Simulation summary

Crystal, Symmetry, Case, expt., Functional, Remark, Result
B2 RuTi, -, at 6 GPa, "RuTi (CsCl type, Pm-3m) at ambient pressure: melting point = 2120 °C", PBEsol, -, DOS near E_F (about ±0.2 eV) 0.262 states/eV per atom; mean carrier speed at the Fermi energy 7.106 10⁵ m/s; temperature of fusion (T_fus) 2704 K
Sc2YLaO6, "R32, #155", -, -, vdW-DF-C09, -, directionally averaged hole effective mass (harmonic mean) 0.821 m_0
AlGaTe2, -, two-dimensional (2D) nanosheet, -, PBEsol, -, a-axis lattice constant 4.048 Å; mean NN distance 2.571 Å; vertical height h between the lowest and highest atoms 5.046 Å; minimum first-shell coordination distance d_min of Al 2.476 Å; longest Al bond length in the first coordination shell 2.667 Å
Cs2CuBiBr6, P4/mmm, -, -, LDA, doubtful: it includes the strain energy of another functional's geometry, formation energy per atom -1.29 eV per atom
L12 Zn3Ti, -, -, volume = 15.20 Å³/atom (diffraction), LAK, -, V/N 15.2 Å^3/atom
Ru6ThLaB4, "P6/mmm, #191", -2% biaxial strain in the (10-10) plane, -, MACE-MPA-0 (machine-learned potential), -, V/N 13.6 Å^3/atom
Ti3VO8, P-4m2, +1.6% uniaxial strain along [001], -, PBE, -, mean transverse strain ε_trans -0.461 %
MgGeNP, "P3m1, #156", +2% uniaxial strain along [11-20], -, PBEsol, -, V/N 16.9 Å^3/atom
Ge2SeTe, -, two-dimensional (2D) nanosheet, -, r2SCAN+rVV10, -, calculated smallest direct gap 0.812 eV
ZnAuMn2, "P4/mmm, #123", -, -, PBEsol, -, V/N 14.3 Å^3/atom
ZnCaO2, "P-4m2, #115", +0.75% biaxial strain in the (001) plane, -, PBEsol, -, V/N 12.9 Å^3/atom
iron distannide, "Fmmm, #69", -, -, PBE, -, formation energy per atom 0.01 eV per atom
Ni2Pd2Co3, "R3m, #160", -, -, r2SCAN, -, net magnetic moment μ 1.14 μB/atom
CuAu-type GaInP2, -, -, "Ga0.5In0.5P (alloy, F-43m): band gap = 1.9 eV (298 K, direct, random alloy (disordered Ga/In))", HSE06, -, calculated bandgap energy 1.87 eV
4H-SiC, P63mc, +2.25% biaxial strain in the (0001) plane, "unstrained SiC (4H, P63mc): a = 3.073, c = 10.05 Å, density = 3.22 g/cm³ (298 K, from lattice parameters)", LDA, -, a-axis lattice constant 3.135 Å; lattice parameter c 9.993 Å; crystallographic density D_x 3.131 g/cm3; mean NN distance 1.889 Å; minimum first-shell coordination distance d_min of C 1.886 Å; longest C bond length in the first coordination shell 1.911 Å
Ga3PAsSb, P3m1, on the lattice of In3PAsSb, -, PBEsol, -, calculated bandgap energy 0.00 eV
Sn2V, "P6_422, #181", -, Sn2V (Fddd): volume = 20.24 Å³/atom (diffraction), MACE-MPA-0 (machine-learned potential), -, V/N 19.9 Å^3/atom
BiTe, Fm-3m, +0.5% biaxial strain in the (110) plane, -, LDA, -, lowest ω_opt(Γ) (< 0 if imaginary) 104.4 cm-1
NbGaCd2O6, "P4/mmm, #123", -, -, SevenNet-l3i5 (machine-learned potential), -, formation energy per atom -1.58 eV per atom
PbSi3C3Sn, "P3m1, #156", -3% uniaxial strain along [11-20], -, rev-vdW-DF2, -, mean NN distance 2.058 Å; minimum first-shell coordination distance d_min of C 1.899 Å; longest C bond length in the first coordination shell 2.203 Å
CuAgF4, "P2_1/c, #14", +1.2% shear strain between [001] and [010], -, PBE+D3(BJ), -, mean NN distance 1.915 Å; minimum first-shell coordination distance d_min of F 1.860 Å
Ga3PSb2, "P3m1, #156", -, -, rVV10, -, calculated bandgap energy 0.00 eV
MoVN2, "P-3m1, #164", "+3% biaxial strain in the (0001) plane, other dimensions held", -, CHGNet 0.3.0 (machine-learned potential), -, lowest ω_opt(Γ) (< 0 if imaginary) -138.4 cm-1
cubic perovskite potassium manganese trifluoride, "Pm-3m, #221", -, "shear modulus = 30.96 GPa (cubic perovskite, 298 K, Hill average of single-crystal elastic constants, ultrasonic pulse), ordered moment = 5.1 μB (perovskite, for Mn, neutron diffraction), Poisson's ratio = 0.294 (perovskite, single crystal, 298 K, Hill average of single-crystal constants, ultrasonic pulse), longitudinal speed of sound = 5.62 km/s (perovskite structure, polycrystal), transverse speed of sound = 3.08 km/s (perovskite structure, polycrystal)", r2SCAN, -, Hill shear modulus 32.37 GPa; Young's modulus E in the Hill approximation 84.53 GPa; largest on-site spin moment 4.565 Bohr magnetons; Poisson's ratio (Hill) 0.306; longitudinal wave velocity of the polycrystalline aggregate 5.795 km s⁻¹; transverse acoustic velocity v_T in polycrystalline form 3.065 km s⁻¹